DFT results

Crystal  Space group  System  Method  Volume [Å³/atom]  expt.
orthorhombic Sn2CO6  C222  -  GGA-PBE  16.7  -
CoAgCu6  P4/mmm  -3% biaxial strain in the (001) plane  GGA-PBE  12.3  -
monoclinic ZnPbSn2O6  Cm  -  GGA-PBE  16.9  -
InAuO  Cmme  at 9 GPa  SCAN  17.3  -
orthorhombic ZrO2  Pbcn  -  GGA-PBE  12.6  ZrO2 (P21/c): volume 11.88 Å³/atom (diffraction)
monoclinic Nb2TiVO8  C2/m  -  PET-OMat-S (machine-learned potential)  11.6  -
CeMg2Si2-type BaPd2As2  -  -  GGA-PBE  22.6  -
CsI  Fm-3m  +1% biaxial strain in the (111) plane  GGA-PBE  61.3  unstrained CsI (Pm-3m): volume 47.62 Å³/atom (diffraction)